First-principles data

Pd6La2B (0001) (P-3m1), 15.9 Å film
functional: r2SCAN meta-GGA
calculated band gap: 0.0 eV

φ-AgIn2 (I4/mcm), (100) surface, 6.8 Å film
functional: SevenNet-0 (machine-learned potential)
surface energy: 0.4 J/m²

MnP-type palladium monogermanide (Pnma)
functional: r2SCAN meta-GGA
lattice constant a: 5.765 Å
lattice constant b: 3.568 Å
lattice constant c: 6.276 Å
density: 9.212 g/cm³
mean distance to the nearest neighbour: 2.493 Å
mean distance from Pd to its 10 nearest neighbours: 2.741 Å
observed: a = 5.782, b = 3.481, c = 6.259 Å (diffraction, on the paper's own axes)

Sn2Ge3C (100) (Imm2), 7.8 Å film
functional: r2SCAN meta-GGA
surface energy: 0.6 J/m²